Computed values

Calculations on InGaP2 (space group P3m1) (uniaxial strain ε = +3.6% along [0001]) with GW (G0W0 from PBE) yield a calculated smallest direct gap of 1.136 eV. Experiment gives unstrained Ga0.5In0.5P (alloy, F-43m) a band gap of 1.92 eV (298 K, totally disordered alloy, near 1:1 Ga:In).
With GGA-PBEsol, we obtain for GaScN2 (space group P3m1) (using the GaAlN2 cell parameters) a calculated smallest direct gap of 3.018 eV.
With HSE06@PBE, we obtain for germanium carbide (GeC) (space group R-3m) (biaxially strained by +2.4% in the (0001) plane) a calculated smallest direct gap of 2.051 eV.
With GW (G0W0 from LDA), we obtain for B1 zinc(II) oxide a calculated smallest direct gap of 3.784 eV. When ZnO (P63mc) is measured, the band gap is 3.2 eV (300 K).
Calculations on Al2PSb (space group P-4m2) (+1.5% uniaxial strain along [001]) with GGA-PBEsol yield a calculated smallest direct gap of 0.552 eV.
Calculations on delafossite copper indium oxide (space group R-3m) (P = 9 GPa) with GGA-PBE yield a calculated smallest direct gap of 0.996 eV.
With GW (G0W0 from PBE), we obtain for CaMg2Bi2 (space group P-3m1) a calculated smallest direct gap of 1.112 eV.
With HSE06 hybrid DFT, we obtain for CaGaSiH (space group P3m1) (biaxially strained by +1.5% in the (0001) plane) a calculated smallest direct gap of 1.643 eV.
Calculations on anatase (titania) (biaxially strained by -1% in the (001) plane) with GW (G0W0 from PBE) yield a calculated smallest direct gap of 4.048 eV. Experimentally, unstrained TiO2 (anatase, I41/amd) has a smallest direct gap of 3.5 eV.
Calculations on cubic cadmium(II) fluoride (uniaxial strain ε = -3% along [001]) with GGA-PBE yield a calculated smallest direct gap of 3.421 eV. Experimentally, unstrained CdF2 (Fm-3m) has a smallest direct gap of 8.4 eV.
Calculations on Cs2AgBiCl6 double perovskite (space group Fm-3m) with r2SCAN meta-GGA yield a calculated smallest direct gap of 3.169 eV.
With LAK, we obtain for NaLi2Sb (space group Fm-3m) a calculated smallest direct gap of 2.613 eV.
With PBE0@PBE, we obtain for sodium azide (NaN3) (space group R-3m) (P = 7.5 GPa) a calculated smallest direct gap of 6.318 eV.
With HSE06@PBE, we obtain for SrMg2Sb2 (space group P-3m1) a calculated smallest direct gap of 2.143 eV.
With HSE06 hybrid DFT, we obtain for Ga2AlN3 (space group I-4m2) a calculated smallest direct gap of 3.769 eV. Measurements on Ga2AlN3 (alloy, P63mc) find a band gap of 4.09 eV (film, photoluminescence peak).
Calculations on zinc-blende indium(III) phosphide (space group F-43m) (uniaxial strain ε = +2.4% along [111]) with mBJ yield a calculated smallest direct gap of 1.450 eV. In experiments on unstrained InP (F-43m), the band gap is 1.35 eV (300 K).
Calculations on altaite (lead(II) telluride) ((001) in-plane biaxial strain of +1.5%, no out-of-plane cell relaxation) with PW91 yield a calculated smallest direct gap of 0.766 eV. Measurements on unstrained PbTe (rocksalt, Fm-3m) find a smallest direct gap of 0.32 eV (300 K).
Calculations on lime (calcia) (P = 10 GPa) with PBE+D3 yield a calculated smallest direct gap of 3.942 eV. In experiments on CaO (NaCl type, Fm-3m) at ambient pressure, the smallest direct gap is 6.88 eV (single crystal, 2 K, direct gap at X point).
With PBEsol+D3, we obtain for zinc-blende CdS (space group F-43m) (+1.2% biaxial strain in the (001) plane) a calculated smallest direct gap of 1.181 eV. Experiment gives unstrained CdS (sphalerite, F-43m) a band gap of 2.42 eV (298 K).
Calculations on 2H-aluminium nitride (P = 8 GPa) with HSE06 hybrid DFT yield a calculated smallest direct gap of 5.904 eV. Experimentally, AlN (P63mc) at ambient pressure has a band gap of 6.0 eV (direct).
Calculations on CaAl2Si2-type BaCd2As2 (space group P-3m1) with r2SCAN+rVV10 yield a calculated smallest direct gap of 0.728 eV. In the lab, BaCd2As2 (P-3m1) shows a band gap of 0.73 eV (powder, photoluminescence).
Calculations on Sn2GeSi (space group P-4m2) (+3% uniaxial strain along [001], other dimensions held) with B3LYP yield a calculated smallest direct gap of 0.697 eV.
With SCAN, we obtain for SiGe (space group P-3m1) (biaxially strained by +1% in the (0001) plane) a calculated smallest direct gap of 0.213 eV.
Calculations on argutite (germanium oxide) (P = 3 GPa) with GW (G0W0 from PBE) yield a calculated smallest direct gap of 3.823 eV. As measured, GeO2 (rutile, P42/mnm) at ambient pressure has a band gap of 4.68 eV.